Simulation summary

compound  space group  case  lab value  method  computed Eg [eV]
GaAlNAs  P-6m2, hexagonal  -  -  DFT-PBE  0.00
ZrMnAuIn  P4mm, tetragonal  -  -  DFT-PBEsol  0.00
KBiHf₂Se₆  P4/mmm, tetragonal  -  -  DFT (LDA)  0.00
zinc-blende CdTe  F-43m, cubic  -  band gap = 1.5 eV (sphalerite, at Γ)  DFT-HSE06  1.38
Ga₅P₂As₂Sb  I-4m2, tetragonal  -  -  revPBE  0.70
Pb2CuO2Cl2  I4/mmm  on the lattice of Ca2CuO2Cl2  -  rev-vdW-DF2  0.00
Ga₃AlO₆  Cm, monoclinic  -  Al0.5Ga1.5O3 (alloy, monoclinic beta, C2/m): band gap = 5.15 eV (film, XPS energy loss onset)  PBE+D3(BJ)  2.80
Ga₃PAs₂  Cm, monoclinic  uniaxial strain ε = -1.2% along [001]  -  rev-vdW-DF2  0.47
FeB₂  Pnma, orthorhombic  -  -  GW (G0W0@PBE)  0.51
HfZrO₄  R-3m, rhombohedral  -  -  DFT-PBEsol  3.45
ScB₂N₃  Fmm2, orthorhombic  -  -  rVV10  0.99
RuTaO₄  Cmmm, orthorhombic  -  -  SCAN  0.00
In₂Ga₂SSe₃  P3m1, trigonal  -  -  SCAN  0.96
Cs2Zn3N2Se  P6/mmm  at 4.5 GPa  -  HSE06@PBE  1.41
BaPbZr₂O₆  P4/mmm, tetragonal  -  -  WC  3.26
AuGaSeTe  P4mm, tetragonal  -  -  DFT-PBEsol  0.00
beta-Si₃N₄  -  -1.2% equibiaxial strain in (0001)  unstrained Si3N4 (amorphous): band gap = 5.0 eV (stoichiometric)  DFT-HSE06  5.55
Ti5Al2C3  R-3m  +3% biaxial strain in the (0001) plane, other dimensions held  -  DFT (LDA)  0.00
Nb₃MoCo₈  P-4m2, tetragonal  at a pressure of 6 GPa  -  DFT-PBE  0.00
LaAu  Cmcm  +2.25% shear strain between [100] and [001]  -  DFT-PBEsol  0.00
ZnSnO₂  P4mm, tetragonal  -  -  LDA+U  1.45
tetragonal GeO₂  -  -0.5% equibiaxial strain in (001)  unstrained GeO2 (rutile, P42/mnm): band gap = 4.68 eV  DFT-HSE06  3.23
InGaAs₂  P3m1, trigonal  (0001) biaxial strain, ε∥ = -1.5%, ε⊥ = 0  Ga0.5In0.5As (alloy, F-43m): band gap = 0.72 eV (polycrystal, 300 K, direct, n = 5e16 to 2.5e18 cm-3, photoconductivity)  r2SCANh  0.40
GeSi₂N₄  Imma, orthorhombic  -1.6% equibiaxial strain in (001)  -  GFN1-xTB (tight binding)  1.36
AlPO₄  I-4, tetragonal  -  AlPO4 (phase not stated): optical gap = 8.1 eV  DFT-PBE  5.77
FeNbS₄  P-6m2, hexagonal  -  -  DFT-PBEsol  0.00
SnSiO₄  C2/m, monoclinic  -  -  HSE06@PBE  4.55
TaNb2VO10  Pm  -2% uniaxial strain along [010]  -  PBEsol+U  1.68
K2PtH6  Fm-3m  -  -  DFT-HSE06  5.06
Na2Li3F5  I4/mmm  +1.5% biaxial strain in the (001) plane  -  PW91  6.91
Ba₂RuSnO₆  I4/mmm, tetragonal  constrained to the Sr₂RuSnO₆ lattice  -  DFT-PBE  0.00
ScTaNO  P-6m2  -  -  DFT-PBEsol  0.00